Computed values

Cd2HgZn2Te5 (Cm) by r²SCAN => hole effective mass (harmonic mean over directions) 0.192 m₀, mixing energy relative to Cd3Zn2Te5 and Hg3Zn2Te5 in the Imm2 structure 0.875 meV per atom
Ga3PAsSb(11-20) surface (P3m1), film thickness 4.1 Å by WC => ionization potential (IP) 5.26 eV
CoFe(010) surface (Cmmm), film thickness 12.0 Å by GGA-PBEsol => net magnetization 2.20 Bohr magnetons per atom
CoIrNi2Si8 (R-3m) by GGA-PBE => density of electronic states g(E) within roughly 0.4 eV on either side of the Fermi level 0.209 states/eV per atom
MgPtO2 (R-3m), neutral V_Pt defect, 28-atom simulation cell, with respect to the elemental phases by optB88-vdW (remark: doubtful: it includes the strain energy of another functional's geometry) => defect formation enthalpy ΔH_f 4.50 eV
NbSeSBr2 (P-1), two-dimensional structure, 2 ML by DFT-LDA => calculated lowest direct band-gap energy E_dir 1.333 eV
MgCd2ZnS4 (P3m1) by PET-OMAD-S (machine-learned potential) => lowest optical phonon frequency at Γ (imaginary shown as negative) 34.63 cm^-1
Rb2MoAgCl6 (Fm-3m), S_Cl defect, 1 in every 18 substituted by GGA-PBEsol => a 10.11 Å, average distance from the impurity site to the 2 nearest atoms 2.331 Å, relative change in volume per atom -0.562 %
Mg3Al2Cd2 (Cm) by r²SCAN (remark: doubtful: it includes the strain energy of another functional's geometry) => formation energy per atom 0.05 eV per atom
K2ClBr (R-3m), (11-20) surface, 4.5 Å film by GGA-PBEsol => average distance from each atom to its closest neighbor 2.997 Å, separation of the film's two opposite outermost atomic planes 2.460 Å, shortest interatomic distance d_min 2.954 Å
GeSc2Se2Te2(010) surface (Imm2), film thickness 8.7 Å by GGA-PBE => electron affinity χ 4.17 eV
Hf2ZrS5Te (P3m1), neutral V_Te defect, 36-atom simulation cell, with respect to the elemental phases by PBE+D3(BJ) (remark: doubtful) => defect formation enthalpy ΔH_f 2.86 eV
tetragonal Zr2Fe by GGA-PBEsol => formation energy per atom -0.19 eV per atom
tungsten digermanide (I4/mmm) by GGA-PBEsol => formation energy per atom -0.04 eV per atom
matlockite-type bismuth oxybromide by r2SCAN+D3(BJ) => a 3.923 Å, c-axis lattice parameter 8.165 Å [measured: a = 3.915, c = 8.076 Å (tetragonal)]
LaYTa2O8 (P2) by HSE => calculated band gap E_g 5.56 eV
wurtzite cadmium telluride by PW91 (remark: doubtful: it includes the strain energy of another functional's geometry) => formation energy per atom -0.46 eV per atom [measured: CdTe (zincblende, F-43m): formation enthalpy -22.1 kcal/mol]
ordered PtGe0.5Si0.5 (P4mm) by MACE-MPA-0 (machine-learned potential) => formation energy per atom -0.47 eV per atom
orthorhombic Cu2GeSe3 (Imm2) by GGA-PBEsol => average volume per atom 21.1 Å³ per atom [measured: Cu2GeSe3 (Cc): volume 21.48 Å³/atom (293 K, diffraction)]
Hf3Sb2S3 (P-62m), (10-10) surface, 18.8 Å film by GGA-PBEsol => E_vac − E_F 4.41 eV
arsenic triiodide, Cd_As defect in a sheet, 1 in every 8 substituted by GGA-PBEsol => E_vac − E_F 6.16 eV
BaCaPt3O8 (R3m) by DFT-LDA => m_e* 1.93 m₀
cupric oxide (P42/mmc), N_O defect, 12.5% N doping by r²SCAN => a 2.893 Å, c-axis lattice parameter 5.117 Å, average distance from the impurity site to the 4 nearest atoms 1.907 Å, relative change in volume per atom -0.745 %
Ag2GeS3(100) surface (Cmc21), film thickness 5.8 Å by GGA-PBEsol => ionization potential (IP) 5.69 eV